Simulation summary

SiO2 (P6222), +1% uniaxial strain along [0001], other dimensions held by PBE+D3 → calculated energy band gap 5.49 eV [experiment: unstrained SiO2 (phase not stated): band gap = 9.0 eV (300 K)]
YCdInO4 (No. 160) by SevenNet-0 (machine-learned potential) → Voigt–Reuss–Hill shear modulus 28.62 GPa, Young's modulus (Voigt–Reuss–Hill average) 79.11 GPa, elastic stiffness coefficient c11 173.1 GPa, elastic stiffness coefficient c12 128.1 GPa, elastic stiffness coefficient c13 64.48 GPa, elastic stiffness coefficient c33 161.3 GPa
Ni4AuCuSn2 (No. 166) by DFT (PBE) (remark: doubtful: it includes the strain energy of another functional's geometry) → formation energy from the elements -0.02 eV atom⁻¹
Na2Bi2S3Te (No. 8) by DFT (PBE) → conduction-band effective mass 0.22 m0
LiLa2RuO6 (P21/c), +1.5% uniaxial strain along [010], other dimensions held by DFT (PBE) (remark: not the ground state) → magnetization M 0.30 μB/atom
CuAlC2O6 (R-3), +0.75% biaxial strain in the (0001) plane by WC → average volume per atom 9.0 Å^3/atom
VFe2Sn (No. 139), +1% biaxial strain in the (100) plane by DFT (PBE) → calculated energy band gap 0.00 eV
Al8Se7S (P3m1) by PET-MAD-S 1.6+D3(BJ) (machine-learned potential) (remark: without LO-TO splitting) → highest-frequency Γ mode without LO–TO splitting 456 cm-1
Ta2CrC2 (No. 166) by PET-OMat-S (machine-learned potential) → minimum optical phonon frequency ω_min at the Γ point (imaginary modes negative) 94.11 cm-1
CrPbO4 (No. 65), +1% biaxial strain in the (001) plane, other dimensions held by DFT (PBEsol) → density of states N(E) averaged over approximately EF ± 0.2 eV 0.399 states/eV per atom, spin polarization near the Fermi level 95.19 %, max. atomic spin moment ms 2.000 Bohr magnetons, elastic strain energy 2.030 meV per atom, average in-plane normal stress (+ tensile, − compressive) 3.323 GPa
Cs6CuAgO2 (P-6m2), -0.5% biaxial strain in the (0001) plane by DFT (PBEsol) → conduction-band effective mass 0.54 m0
cubic BaZrO3 (Pm-3m), +1.6% biaxial strain in the (110) plane by HSE06@PBE → calculated energy band gap 4.80 eV [experiment: BaZrO3 (Pm-3m): optical gap = 4.76 eV (assuming an indirect gap, at an unstated temperature, from a Tauc plot of transmission, on a single crystal)]
zirconium chloride (No. 13), +1.2% shear strain between [001] and [010] by DFT (LDA) → conduction-band effective mass 2.21 m0
HfRu (No. 221), on the lattice of HfCo by DFT (r2SCAN) → elastic stiffness coefficient c44 106.1 GPa, isotropic Poisson ratio (VRH) 0.295, longitudinal wave speed cL in a polycrystal 5.475 km/s, S-wave velocity of the polycrystalline material 2.951 km/s, elastic Debye temperature θD 390.8 K
Be3Cd2Zn2S7 (No. 160) by DFT (PBEsol) → average volume per atom 18.4 Å^3/atom
Sn2Ge3Si3 (No. 8), -1.2% uniaxial strain along [100] by DFT (PBEsol) → longest Sn bond length in the first coordination shell 2.752 angstrom, mean strain normal to the load axis 0.246 %